Simulation summary

At the r2SCAN level, rhombohedral Cs3AuSeS [R3c] shows a ΔHf of -1.15 eV per atom.

At the r2SCAN level, LaCO3F [P-62m] shows a cell length a of 7.255 Å, a lattice parameter c of 4.922 Å, a density ρ of 4.838 g/cc, an average nearest-neighbour interatomic distance of 1.654 Å, a shortest F nearest-neighbour distance of 2.373 Å and a maximum first-shell F–neighbour separation r_max of 2.646 Å.

At the HISS level, monoclinic hafnium niobium molybdenum carbide Hf4NbMoC6 [C2/m] shows a N(E) within ~0.4 eV of EF of 0.191 states/eV per atom.

According to PBEsol, Cu2InAlS2Se2 [P1] has a lowest ω_opt(Γ) (< 0 if imaginary) of 65.38 cm^-1.

At the revPBE0 level, rhombohedral In7As2Sb5 [R3m] (+0.75% uniaxial strain along [11-20]) shows a theoretical minimum direct energy gap of 0.381 eV, an E_strain of 0.465 meV per atom and a tension-positive uniaxial stress of 0.548 GPa.

At the r2SCAN level, orthorhombic Ti4Ta3VMn2 intermetallic [Amm2] shows a volume of 15.5 A^3/atom.

At the r2SCAN level, tetragonal lanthanum silver telluride LaAgTe [P4/nmm] shows a volume of 29.7 A^3/atom.

According to vdW-DF-cx, tetragonal AgAu2TlTiS4 [P-42m] has a ΔHf of -0.48 eV per atom.

According to SevenNet-l3i5 (machine-learned potential), monoclinic Ag2Au2SnPbO4 [C2] has a volume of 17.8 A^3/atom.

According to r2SCAN, hexagonal cesium thallium yttrium selenide CsTlY2Se4 [P-6m2] (remark: without LO-TO splitting) has a top zone-centre optical mode of 229 cm^-1.

According to PET-OMat-S (machine-learned potential), CrFeCoGe [F-43m] has an isotropic shear modulus μ (Hill approximation) of 59.64 GPa, a VRH Young's modulus of 156.8 GPa, a C11 of 181.7 GPa, a C12 of 120.0 GPa, a C44 of 92.54 GPa and a polycrystalline Poisson's ratio ν (Hill average) of 0.314.

According to PBEsol, orthorhombic BaSeBr [Immm] has a ΔHf of -1.89 eV per atom.

In the lab, unstrained TaS2 (2H, P63/mmc) shows a highest zone-centre phonon of 404 cm⁻¹ (single crystal, 300 K, Raman spectroscopy). According to BEEF-vdW, 2H-TaS2 (+1.5% uniaxial strain along [11-20]) (remark: without LO-TO splitting) has a top zone-centre optical mode of 385 cm^-1.

According to rVV10, monoclinic Ir2RhP3I5Cl [Cm] has a bulk modulus B of 42 GPa.

According to PBEsol, A15 Mo3Ir (at 7.5 GPa) has a volume of 14.7 A^3/atom.

According to WC, tetragonal lanthanum indium germanide La2InGe [P4/mmm] has a theoretical band gap Eg of 0.00 eV.

At the BEEF-vdW level, SnMo3S6Te2 [P3m1] shows a volume of 22.3 A^3/atom.

At the r2SCAN level, tetragonal Al5NP4 [I-4] shows a ΔHf of -0.82 eV per atom.

According to PET-OMat-S (machine-learned potential), rhombohedral In3Al2N3As2 [R3m] has a C44 of 25.23 GPa, a polycrystalline Poisson's ratio ν (Hill average) of 0.355, an empirical-model Hv of 4.018 GPa, a speed of sound (longitudinal, polycrystalline) of 4.718 km/s, a transverse elastic wave velocity in the polycrystal of 2.240 km/s and a Debye temperature derived from elastic moduli of 283.7 K.

At the PET-OMAD-S (machine-learned potential) level, monoclinic vanadium tantalum germanide VTaGe4 [C2/m] shows a ΔHf of -0.22 eV per atom.

At the OFR2 level, tetragonal MoCuAl2 intermetallic [P4/mmm] shows a N(E) within ~0.2 eV of EF of 0.429 states/eV per atom, a mean Fermi speed of 4.394 10⁵ m/s, a spin polarisation near the Fermi level of 30.60 % and a largest local spin magnetic moment μ_spin of 0.467 μB.

According to PET-MAD-S 1.6 (machine-learned potential), monoclinic scandium gallium copper oxide Sc2GaCu3O6 [C2/m] has a bulk modulus B of 150 GPa.

In the lab, V2O3 (R-3c) shows an ordered moment of 1.2 μB (for V). At the r²SCAN+rVV10 level, karelianite (V2O3) shows a N(E) within ~0.2 eV of EF of 0.516 states/eV per atom, a spin polarisation near the Fermi level of 100 % and a largest local spin magnetic moment μ_spin of 1.657 μB.

According to PBEsol, In3Ge [I4/mmm] has an isotropically averaged Drude plasma energy of 9.727 eV, a free-carrier plasma energy in the ab plane of 9.426 eV, an ωp ∥ c of 10.30 eV, an orientation-averaged ρλ product of 6.982 10⁻¹⁶ Ω m², a ρλ figure of merit for basal-plane transport of 7.300 10⁻¹⁶ Ω m² and a product of resistivity and electron mean free path along the c direction of 6.422 10⁻¹⁶ Ω m².

At the vdW-DF2 level, orthorhombic HfTiVInC [Pmmm] shows a N(E) within ~0.4 eV of EF of 0.818 states/eV per atom.

At the BEEF-vdW level, Sc2SnN3 [Immm] shows a ΔHf of -0.97 eV per atom.

According to HSE06, cubic Ta2MoPt intermetallic [Fm-3m] has a theoretical band gap Eg of 0.00 eV.

As measured, RbScO2 (P63/mmc) at ambient pressure has a volume of 14.63 Å³/atom (diffraction). At the r2SCAN level, hexagonal rubidium scandium oxide RbScO2 [P63/mmc] (at 3 GPa) shows a volume of 14.2 A^3/atom.

According to r2SCAN, NiB4 [R-3m] (-1% biaxial strain in the (0001) plane) has a strain perpendicular to the (0001) plane of 0.645 %.

In the lab, unstrained BeO (P63mc) shows a band gap of 10.59 eV (ground-state structure, not zinc-blende; at Γ). According to HSE06, BeO [P42/mnm] (-1% uniaxial strain along [001]) has a theoretical band gap Eg of 9.16 eV.

In experiments on MgSiO3 (R-3), the highest zone-centre phonon is 802 cm⁻¹ (powder, 293 K, Raman spectroscopy). According to PBEsol, akimotoite (MgSiO3) [R-3] (remark: without LO-TO splitting) has a top zone-centre optical mode of 773 cm^-1.

According to r2SCAN, tetragonal gold cadmium tin telluride Au2CdSnTe4 [I-42m] (remark: without LO-TO splitting) has a top zone-centre optical mode of 174 cm^-1.